First-principles data

CdHgSTe (R3m), (11-20) surface, 6.6 Å film / DFT-PBEsol / theoretical E_g^dir 0.993 eV
calcium aluminum silicide (CaAl2Si2), (11-20) film, thickness ≈ 8 Å / DFT-PBEsol / theoretical E_g^dir 0.809 eV
boron phosphide (BP), (110) film, thickness ≈ 10 Å / HSE06@PBE / theoretical E_g^dir 2.372 eV
KO3Br (R3m), (11-20) surface, 11.8 Å film / PBEsol+D3 / theoretical E_g^dir 4.012 eV
boron nitride (BN) (P-6m2, no. 187), sheet, 3-layer-thick film / PBE0@PBE / theoretical E_g^dir 6.654 eV [experiment: BN (hexagonal (h-BN), P63/mmc): smallest direct gap 6.4 eV (film, 300 K, photocurrent spectroscopy)]
scandium aluminum nitride (ScAlN2) (R3m, no. 160), (11-20)-oriented surface, 8.2 Å slab / DFT (r2SCAN) / theoretical E_g^dir 2.247 eV
BiSbTe3 (R3m, no. 160), sheet, 1 ML / PBE+rVV10L / theoretical E_g^dir 1.032 eV
indium(III) phosphide (InP), (110) film, ~8 Å thick, outermost P replaced by Sb / PBE+D3 / theoretical E_g^dir 0.717 eV
3R-molybdenum disulphide (R3m, no. 160), sheet, 5-layer-thick film / HSE06@PBE / theoretical E_g^dir 2.122 eV
ZrS2 (P21/c), (001) surface, 15.6 Å film / HSE06@PBE / theoretical E_g^dir 2.094 eV
indium monosulfide (InS) (P63/mmc, no. 194), sheet, 2-layer-thick film / PBE0@PBE / theoretical E_g^dir 2.865 eV [experiment: bulk InS (Pnnm): smallest direct gap 2.44 eV (single crystal, 300 K, optical measurements)]
cinnabar mercuric telluride, (10-10)-oriented surface, 10.9 Å slab / HSE06@PBE / theoretical E_g^dir 1.473 eV [experiment: bulk HgTe (F-43m): band gap 0 eV (a semimetal, at an unstated temperature)]
SnGeTe2 (Cm), (010) surface, 8.6 Å film / hybrid DFT (HSE06) / theoretical E_g^dir 0.912 eV
SnGeSSe (Pmc21, no. 26) / HSE06@PBE / theoretical E_g^dir 1.371 eV
CdI2-type tin(IV) selenide, sheet, 3-layer-thick film / DFT (LDA) / theoretical E_g^dir 0.793 eV [experiment: bulk SnSe2 (CdI2 type (C6), P-3m1): smallest direct gap 1.62 eV (direct transition, optical absorption)]
phenacite-type germanium(IV) nitride / HSE06@PBE / theoretical E_g^dir 3.602 eV
HfSeS (P3m1), sheet, 3 layers / HSE06@PBE / theoretical E_g^dir 2.476 eV
Ga2TeSe (P3m1), sheet, 4 layers / HSE06@PBE / theoretical E_g^dir 0.972 eV [experiment: GaTe0.5Se0.5 (alloy, monoclinic, C2/m): band gap 1.8 eV (nanostructure, photoluminescence)]
Mg3F2Br4 (I4/mmm, no. 139), (100)-oriented surface, 7.7 Å slab / WC / theoretical E_g^dir 4.155 eV
CsGeBr2Cl (Cm), (010) surface, 12.0 Å film / HSE06@PBE / theoretical E_g^dir 3.465 eV
CdI2-type magnesium iodide (P-3m1, no. 164), sheet, 3-layer-thick film / HSE06@PBE / theoretical E_g^dir 4.856 eV
Ga2Al2SbAs3 (R3m, no. 160), (11-20)-oriented surface, 6.2 Å slab / DFT (r2SCAN) / theoretical E_g^dir 0.552 eV
potassium palladium arsenide (K2PdAs2) (Cmcm, no. 63), (100)-oriented surface, 13.2 Å slab / hybrid DFT (HSE06) / theoretical E_g^dir 1.062 eV
Sb2SeTe2 (R3m, no. 160), sheet, 3-layer-thick film / vdW-DF-cx (remark: doubtful: the gap is so narrow that the bands may be crossed or inverted) / theoretical E_g^dir 0.149 eV [experiment: bulk Sb2SeTe2 (alloy, R-3m): band gap 0.42 eV (98 K, FTIR)]
InAlNSb (R3m, no. 160), (11-20)-oriented surface, 3.8 Å slab / DFT (LDA) / theoretical E_g^dir 1.612 eV
WSeTe (Pm, no. 6), sheet, 2-layer-thick film / DFT (LDA) / theoretical E_g^dir 1.161 eV
GeBi2Te4 (R-3m, no. 166), sheet, 1 ML / hybrid DFT (HSE06) / theoretical E_g^dir 1.491 eV [experiment: bulk GeBi2Te4 (R-3m): band gap 0.23 eV]
AgLiS (Cmcm), (100) surface, 6.8 Å film / DFT-PBE / theoretical E_g^dir 2.024 eV
germania (GeO2), (101) film, ~7 Å thick, outermost O replaced by Se / hybrid DFT (HSE06) / theoretical E_g^dir 1.581 eV
CdI2-type hafnium diselenide / WC / theoretical E_g^dir 1.339 eV [experiment: smallest direct gap 2.02 eV (1T, reflectivity)]
cubic gallium(III) arsenide / HSE06@PBE / theoretical E_g^dir 0.770 eV [experiment: band gap 1.4 eV (300 K)]
zinc dichloride (ZnCl2) (R-3m, no. 166), sheet, 1 ML / HSE06@PBE / theoretical E_g^dir 6.060 eV